First-principles data

formula  symmetry  theory  volume [Å³/atom]  measured
TlLuF6  R-3  r²SCAN  17.1  -
LiSn$_2$N$_3$  Cmc2$_1$, #36  r²SCAN  14.1  -
Ac3P2S  Immm  r2SCAN+rVV10  30.1  -
Hf$_2$CrCo$_3$  R$\bar{3}$m, #166  r²SCAN  14.2  -
Pd$_3$Au$_2$Hg$_2$Cd$_4$  Cmmm, #65  PBEsol  17.9  -
LuMnN  P4/nmm, #129  r²SCAN  14.1  -
YNi2Si2  I4/mmm  r²SCAN  14.8  volume 14.97 Å³/atom (diffraction)
InMo3O6  P6322  r²SCAN  14.9  -
SnSiS3  P1  r2SCAN+rVV10  25.3  -
BeF$_2$  P$\bar{1}$, #2  r2SCAN+rVV10  13.8  BeF2 (P6222): volume 12.43 Å³/atom (diffraction)
Rb6C32Te9  Pmm2  r2SCAN+rVV10  20.6  -
PbLu$_{15}$W$_7$ReO$_{48}$  P1, #1  r2SCANh  12.0  -
type-II clathrate CsNa$_2$Si$_{17}$  -  r²SCAN  20.1  -
diamond-cubic Ge  Fd-3m  r²SCAN  22.8  volume 22.64 Å³/atom (298 K, diffraction)
ordered InSe$_{0.5}$S$_{0.5}$  P3m1, #156  r2SCAN+rVV10  32.2  -
InNbMoO$_7$  P2$_1$/m, #11  r2SCAN+rVV10  13.4  -
Fe$_2$O$_3$  Pbcn, #60  HSE06  15.9  Fe2O3 (R-3c): volume 10.06 Å³/atom (diffraction)
Mg2Ta5C6  R-3m  r²SCAN  12.1  -
CaFe2O4-type NaV$_2$O$_4$  -  r²SCAN  10.0  NaV2O4 (C2/c): volume 11.58 Å³/atom (293 K, diffraction)
Zr$_6$ON  R32, #155  r²SCAN  18.1  -
ordered Ge$_{0.5}$Si$_{0.5}$  Pnma, #62  vdW-DF3-opt2  21.6  -
BaCuTeF  P4/nmm, #129  r²SCAN  23.0  -
ordered In$_{0.5}$Al$_{0.5}$N  Pmc2$_1$, #26  r2SCANh  12.7  -
KCdVO$_4$  Cmcm, #63  r²SCAN  14.6  KCdVO4 (P21/c): volume 15.03 Å³/atom (293 K, diffraction)